DFT results

Formula	Space group	experiment	Method	Shear modulus G [GPa]	Young's modulus of elasticity [GPa]
Ag16 Cd8 Cu1 O32 Si7	P1	-	r2SCAN	16	44
Br1 Cl1 Sr1	Pnma	-	r2SCAN	17	45
Hf2CuGa3	R-3m	-	r2SCAN	89	220
La7 O30 Ta3 W4	R3	-	r²SCAN+rVV10	61	156
Mg3 Ni1 O4	R$\bar{3}$m	-	r²SCAN+U	128	310
Os1 Rh36 Sn23	R3	-	r2SCAN	50	136
Nb1 Te4 Zr4	I4/m	-	r²SCAN+rVV10	32	84
BiMg2O4	C2/m	-	r2SCAN	56	145
Ba3 Hf2 O7	I4/mmm	-	r2SCAN	75	189
Hf3Ir2In3	P-62m	-	r2SCAN	65	169
Sb2 Si1 Ti5	I4/mcm	-	PBEsol	75	189
Na3 Si1 Te3	P2$_1$/c	-	r²SCAN+rVV10	11	28
B1 Hf5 Sb3	P6$_3$/mcm	-	r2SCAN	80	200
Hf1 Li2 O6 Te1	R3	-	r²SCAN+rVV10	104	251
B3 Pd16	C2/c	-	r2SCAN	44	122
Ca2 Cu1 Ga3	Cm	-	r2SCAN	38	95
Y6In3O2	I4/mmm	-	r²SCAN+rVV10	34	88
niobium(III) oxide	C2/c	-	r2SCAN	114	294
Cu3 La2	Cmcm	-	r2SCAN	14	38
Nb2AlC MAX phase	P63/mmc	shear modulus 117 GPa (polycrystal, ultrasonic speeds of sound), Young's modulus 286 GPa	PBEsol	122	299
TaNb3Ni2	Fmm2	-	r2SCAN	73	197
Cr3 Li4 O16 Ti3 V2	P1	-	r2SCAN	75	190
Cd1 Fe1 Rh2	P4/mmm	-	r2SCAN	78	205
Ca2 P3 Pa1	C2/m	-	r2SCAN	44	109